Calculated properties

Q: What does r2SCAN+rVV10 give for K2CuCoCl6 (C2/m)?
A: The ρ is 3.06 g/cc and the E_coh is 3.36 eV/atom.

Q: What does r²SCAN give for LiAlW2O8 (P2)?
A: The computed E_gap is 3.58 eV.

Q: What does r2SCAN+U give for KLa2FeO4 (P-3m1)?
A: The ρ is 4.89 g/cc and the energy relative to the most stable decomposition products is 118 meV atom⁻¹.

Q: What does r²SCAN give for Sc3SbTe3 (Amm2)?
A: The ρ is 5.27 g/cc, the energy relative to the most stable decomposition products is 34 meV atom⁻¹, the E_coh is 4.38 eV/atom and the total density of states (TDOS) at E_F is 0.06 per eV per atom.

Task: estimate the GGA-PBE result for Li14Mg2Si3 (R3m).
Answer: formation energy from the elements -0.16 eV/atom

Q: What does GGA-PBE give for TmNi4In (F-43m)?
A: The modulus of rigidity is 56.6 GPa and the Young's modulus E is 149 GPa.

Q: What does the RPA on formation and cohesion (on PBEsol's orbitals) give for Zr2Ag (I4/mmm) (remark: from hcp Zr)?
A: The ΔE_f^RPA is -0.12 eV/atom.

Task: estimate the r²SCAN result for NiCr2S4 (Fd-3m).
Answer: mean atomic volume 16.8 Å³/atom

Q: What does GGA-PBE give for VRh2Al2 (P4mm)?
A: The ρ is 7.61 g/cc, the energy relative to the most stable decomposition products is 12 meV atom⁻¹, the E_coh is 5.59 eV/atom and the total density of states (TDOS) at E_F is 0.37 per eV per atom.

Task: estimate the r²SCAN result for LaLuAl2O6 (Pmc2_1).
Answer: formation energy from the elements -3.57 eV/atom

Q: What does r²SCAN give for Nd2CuO4 (Cmce)?
A: The mean atomic volume is 13.1 Å³/atom.
In experiments on Nd2CuO4 (I4/mmm), the volume is 13.53 Å³/atom (diffraction).

Task: estimate the r²SCAN result for SrCd2 (Imma).
Answer: formation energy from the elements -0.38 eV/atom

Task: estimate the r²SCAN result for AgCuFe2Te4 (I-42m).
Answer: maximum atomic magnetic moment μ_max 3.38 μ_B, saturation magnetisation μ_0M_s 0.00 T and energy by which FM order is favored over the best competing order -312 meV per magnetic atom

Q: What does r2SCAN+rVV10 give for RbLuS2 (R-3m)?
A: The B_0 is 51 GPa.

Task: estimate the r2SCAN+rVV10 result for Cd2Mn5Fe2S10 (C2).
Answer: magnetic moment 0.79 μB per atom

Q: What does r2SCAN+rVV10 give for TcOCl2·2H2O (C2/m)?
A: The formation energy from the elements is -1.13 eV/atom.

Q: What does r²SCAN give for Sr3SnTeS7 (P6_3)?
A: The clamped-ion permittivity ε_∞ computed with the r2SCAN functional is 4.90.

Q: What does r²SCAN give for hcp FeH (P63/mmc)?
A: The ρ is 6.93 g/cc, the energy relative to the most stable decomposition products is 73 meV atom⁻¹, the E_coh is 3.43 eV/atom and the total density of states (TDOS) at E_F is 0.39 per eV per atom.

Q: What does r2SCAN+rVV10 give for stage-1 RbC8?
A: The modulus of rigidity is 75 GPa and the Young's modulus E is 183 GPa.

Q: What does HSE give for Li2MgSnSe4 (P2/m)?
A: The computed E_g (direct) is 1.06 eV.
In the lab, Li2MgSnSe4 (orthorhombic diamond-like, Pmn21) shows a band gap of 2.62 eV (powder, 300 K, UV-vis-NIR diffuse reflectance).

Q: What does HSE give for TlPaF6 (R-3m)?
A: The formation energy from the elements is -3.48 eV/atom.

Q: What does r2SCAN+rVV10 give for Ni2FeCl7 (P-1)?
A: The computed E_g (direct) is 1.03 eV.

Task: estimate the r²SCAN result for CsGdO2 (P6_3/mmc).
Answer: ρ 7.01 g/cc, energy relative to the most stable decomposition products -50 meV atom⁻¹ and E_coh 5.41 eV/atom

Task: estimate the r²SCAN result for TiMnB4 (P6/mmm).
Answer: mean atomic volume 8.2 Å³/atom

Task: estimate the r²SCAN result for alpha-BiB3O6 (C2).
Answer: first-stage gravimetric O2 release capacity 7.1 %

Q: What does r2SCANh give for Sr2MgH6 (P-3m1)?
A: The computed E_g (direct) is 4.34 eV, the ρ is 3.15 g/cc and the energy relative to the most stable decomposition products is 5 meV atom⁻¹.

Q: What does GGA-PBE give for Th3Sn2Te2 (I213)?
A: The formation energy from the elements is -0.86 eV/atom.

Q: What does r²SCAN give for KCuSe (P-6m2)?
A: The formation energy from the elements is -0.81 eV/atom.

Task: estimate the GGA-PBE result for Mg2NbNi3Sb3 (I-4m2).
Answer: magnetic moment 0.00 μB per atom

Q: What does r²SCAN give for UNi (Fd-3m)?
A: The formation energy from the elements is -0.29 eV/atom.

Q: What does r2SCAN+rVV10 give for RbSbAs (C2/m) (nonmagnetic calculation)?
A: The ρ is 4.46 g/cc and the E_coh is 2.65 eV/atom.

Task: estimate the r²SCAN result for YZnSn2 (P4/nmm).
Answer: B_0 67 GPa